According to rev-vdW-DF2, a nanosheet of Hf₂PS₂Cl [No. 6] (4 layers) (remark: doubtful: the gap is so narrow that the bands may be crossed or inverted) has a calculated Eg of 0.1 eV.

At the optB86b-vdW level, a sheet of epsilon-GaTe [P-6m2] (3 layers) shows a calculated Eg of 0.8 eV. In experiments on GaTe (C2/m), the band gap is 1.67 eV (nanostructure, 4 layers, room-temperature photoluminescence peak).

According to HSE06@PBE, HZO [No. 11] has a calculated Eg of 6.2 eV.

According to DFT (r2SCAN), TaWN₂ [No. 187] has a calculated Eg of 0.0 eV.

At the PBE0@PBE level, Ta2NbN5 [Cmc21] shows a calculated Eg of 2.8 eV.

According to DFT (r2SCAN), the (100) surface plane of CaC2-type lutetium dicarbide [No. 139] (8.8 Å film) has a calculated Eg of 0.0 eV. In the lab, bulk LuC2 (I4/mmm) shows a band gap of 0 eV (a metal, no gap).

At the hybrid DFT (HSE06) level, a sheet of GeSb2Te4 [R3m] (1 layer) shows a calculated Eg of 0.6 eV.

According to HSE06@PBE, a nanosheet of Hf₂ZrS₆ [No. 12] (1 layer) has a calculated Eg of 2.1 eV.